Calculated properties

AgTe2 [P63/mmc] by r²SCAN+rVV10 => volume 30.6 A^3/atom
triclinic ZnSnP₂O₇ [No. 2] by r2SCAN meta-GGA => volume 14.0 A^3/atom
YbOs2Al10 [Cmcm] by r2SCAN meta-GGA => volume 16.1 A^3/atom; vs experimental value: volume 16.24 Å³/atom (293 K, diffraction)
cubic Cr₄GeTe₈ [No. 216] by r²SCAN+rVV10 => volume 27.7 A^3/atom
trigonal CaPtTeO₆ [No. 163] by r2SCAN meta-GGA => volume 13.1 A^3/atom
cubic Sc₁₂Cu₆In [No. 204] by r2SCAN meta-GGA => volume 20.1 A^3/atom
orthorhombic MgInGaS₄ [No. 74] by r2SCAN meta-GGA => volume 20.5 A^3/atom
orthorhombic Ba₄In₃Ge [No. 25] by r2SCAN meta-GGA => volume 39.6 A^3/atom
La5Sc5Si6 [Amm2] by r2SCAN meta-GGA => volume 24.7 A^3/atom
orthorhombic RbAlTiO₄ [No. 33] by r2SCAN meta-GGA => volume 17.0 A^3/atom
tetragonal LaZnSi₂ [No. 141] by r2SCAN meta-GGA => volume 19.9 A^3/atom
triclinic C₃₆H₂₂F₁₀ [No. 2] by r²SCAN+rVV10 => volume 9.8 A^3/atom
Sr4CuFe3O12 [Im-3m] by r²SCAN+U => volume 11.4 A^3/atom
tetragonal La₅SnBi₄ [No. 87] by r²SCAN+rVV10 => volume 36.1 A^3/atom
LaHfRh [P4/nmm] by r2SCAN meta-GGA => volume 24.3 A^3/atom
orthorhombic La₂AuSn₃ [No. 69] by r2SCAN meta-GGA => volume 28.4 A^3/atom
monoclinic KScTe₂O₈ [No. 15] by r2SCAN meta-GGA => volume 12.3 A^3/atom
monoclinic PaRuZn₂ [No. 11] by r2SCAN meta-GGA => volume 17.6 A^3/atom
monoclinic Na₂AgPaS₄ [No. 10] by r2SCAN meta-GGA => volume 22.1 A^3/atom
monoclinic C₅H₈BF₃N₂ [No. 11] by r²SCAN+rVV10 => volume 8.8 A^3/atom; vs experimental value: volume 9.34 Å³/atom (173 K, diffraction)
monoclinic SrInTaO₅ [No. 15] by r2SCAN meta-GGA => volume 14.9 A^3/atom
orthorhombic La₅PdGe₂ [No. 55] by r2SCAN meta-GGA => volume 29.7 A^3/atom
orthorhombic La₃Zn [No. 71] by r2SCAN meta-GGA => volume 32.1 A^3/atom
YSc2Ni2 [Cmc21] by r2SCAN meta-GGA => volume 19.6 A^3/atom